hybrid DFT (HSE06) predicts that Hf3Ti2W3C4 in P3m1 has a density of states N(E) averaged over approximately EF ± 0.4 eV of 0.553 states/eV per atom.

DFT (PBEsol) gives the (10-10) surface of Mg3Y3Pd2Au in P-62m (12.9 Å film) a work function φ of 3.3 eV.

DFT (LDA) gives Se substituting for Te (3-fold site) in Rh5Te8 in P-3m1 (1 in 16) a density of states N(E) averaged over approximately EF ± 0.4 eV of 0.579 states/eV per atom.

DFT (r2SCAN) gives Se_Sb (site 2 of 3) in Ga6P2AsSb3 in P3m1 (1-in-9 replacement) an a-axis lattice constant of 4.135 Å, a lattice parameter c of 20.18 Å, an average distance from the dopant site to its 4 nearest neighbors of 2.563 Å and a relative change in mean atomic volume of -0.090 %.

HISS predicts that Ti_Sc (site 1 of 3) in Sc3GaAl4N8 in Cm (1-in-6 replacement) (remark: doubtful) has a calculated largest energy gap near the Fermi level of 2.922 eV.

WC predicts that the (0001) surface of Au2CuZn4 in R-3m (13.6 Å film) (remark: doubtful: it includes the strain energy of another functional's geometry) has a surface energy σ of 0.9 J m-2.

DFT (PBEsol) gives Vac_Si^{×} (next to 1 Ge, 4 Si, 1 Ta and 4 W) in TaWGeSi3 in P4mm (24-atom cell, chemical potentials of the pure elements) an E_f of 3.3 eV.

hybrid DFT (HSE06) gives Hf3TiIr2Al16 in I4mm a volume of 17 Å³ per atom.

DFT (r2SCAN) predicts that Sc4PSe2S in P2/m has an a-axis lattice constant of 6.535 Å, a lattice parameter b of 3.772 Å and a lattice parameter c of 6.641 Å.

hybrid DFT (HSE06) predicts that a Hf3C2(11-20) slab in R-3m (film 9.8 angstroms in thickness) has a work function φ of 3.2 eV.

HSE12 gives BaMg2Sb2 in I4/mmm a calculated largest energy gap near the Fermi level of 1.081 eV and a calculated energy separation between the highest filled and lowest empty states of 1.081 eV.

DFT (LDA) predicts that a Zn2GaPN4(100) slab in I-4 (film 8.9 angstroms in thickness) has a calculated band gap of 0.7 eV.

PBEsol+SOC predicts that a CoNiSi(110) slab in Pnma (film 4.4 angstroms in thickness) has a density of states N(E) averaged over approximately EF ± 0.2 eV of 1.025 states/eV per atom, a largest local magnetic moment (spin contribution) of 1.223 μB and a largest magnitude of the atomic orbital moment μL of 0.065 μB.

hybrid DFT (HSE06) predicts that Mn_Cr (9-fold site) in Cr2As in P4/nmm (1-in-16 replacement) (remark: doubtful: the run may have ended in a false, metastable or unconverged electronic or spin state) has a density of states N(E) averaged over approximately EF ± 0.4 eV of 0.404 states/eV per atom, a spin polarisation in the vicinity of the Fermi level of 52.09 %, a M_tot per cell of 68.28 μB and a largest local magnetic moment (spin contribution) of 4.443 μB.

DFT (r2SCAN) gives Al_Ga (site 1 of 4) in InGa4NAs4 in R3m (1-in-16 replacement) an a-axis lattice constant of 3.919 Å, a lattice parameter c of 47.83 Å, an average distance from the dopant site to its 4 nearest neighbors of 2.425 Å and a relative change in mean atomic volume of 0.036 %.

DFT (LDA) gives Te_S (next to 1 Ag, 2 Cr and 1 Ti) in AgCrTiS4 in I212121 (1-in-16 replacement) (remark: doubtful: it includes the strain energy of another functional's geometry) a substitution energy of 1.3 eV.

DFT (r2SCAN) predicts that Ta4Nb3VC8 in P2/m has a density of states N(E) averaged over approximately EF ± 0.4 eV of 0.359 states/eV per atom.

N12 predicts that a NbVCo2(110) slab in P4/mmm (film 7.8 angstroms in thickness) has a net magnetization of 0.0 μB per atom.

DFT (r2SCAN) predicts that Pb_Li in LiHFeAsO5 in P-1 (1-in-4 replacement) (remark: not the ground state) has an average distance from the dopant site to its 6 nearest neighbors of 2.549 Å and a relative change in mean atomic volume of 6.603 %.

PET-OMat-S (machine-learned potential) gives a CrMnAl2(110) slab in P4mm (film 4.1 angstroms in thickness) a surface energy σ of 1.7 J m-2.

PET-OMat-S (machine-learned potential) predicts that Ni_Co in MnCoSn4 in C2/m (1-in-4 replacement) (remark: doubtful) has a substitution energy of -0.1 eV.

PET-MAD-S 1.6 (machine-learned potential) predicts that Ta4Pt in P-1 has a volume of 17 Å³ per atom.

DFT (PBEsol) gives a SrMoO4(001) slab in P21/c (film 3.5 angstroms in thickness) a surface energy σ of 0.3 J m-2.

DFT (PBEsol) predicts that Cu_Se^{×} (3-fold site) in Pt4CuSe8 in R-3m (26-atom cell, chemical potentials of the pure elements) has an E_f of 2.3 eV.

PET-OMat-S (machine-learned potential) gives ScAg3Zn8 in P3m1 a bulk modulus B0 of 79 GPa.

SevenNet-l3i5+D3(BJ) (machine-learned potential) predicts that Ba2Ag4Sn2SeS5Te2 in P1 has a ΔHf of -0.7 eV atom⁻¹.

DFT (PBEsol) predicts that Vac_Rh^{×} in NbRh2Zn in I4/mmm (32-atom cell, chemical potentials of the pure elements) has an E_f of 2.7 eV.

PET-OMat-S (machine-learned potential) gives Hg_Al in cubic double perovskite Sr2AlTaO6 (1-in-4 replacement) a substitution energy of 9.9 eV.

DFT (PBEsol) predicts that Ni substituting for Co (next to 4 Co, 4 Cu and 4 Fe) in Fe2Co3Cu3 in P-4m2 (8.33% Ni) has an a-axis lattice constant of 3.555 Å, a lattice parameter c of 6.938 Å, an average distance from the dopant site to its 12 nearest neighbors of 2.487 Å and a relative change in mean atomic volume of 0.029 %.

GAM predicts that Vac_Fe^{×} in UFeSi in Pnma (24-atom cell, chemical potentials of the pure elements) (remark: doubtful: it includes the strain energy of another functional's geometry) has an E_f of 1.1 eV.

HSE12 gives Sb_Sn in YRh2Sn in P63/mmc (1-in-8 replacement) a density of states N(E) averaged over approximately EF ± 0.4 eV of 0.437 states/eV per atom.

r2SCAN+D3(BJ) predicts that S_N in Sr3NBi in P63/mmc (1-in-6 replacement) has a calculated largest energy gap near the Fermi level of 0.864 eV and a calculated energy separation between the highest filled and lowest empty states of 0.000 eV. When undoped Sr3NBi (Pm-3m) is measured, the band gap is 0.89 eV (powder, diffuse reflectance).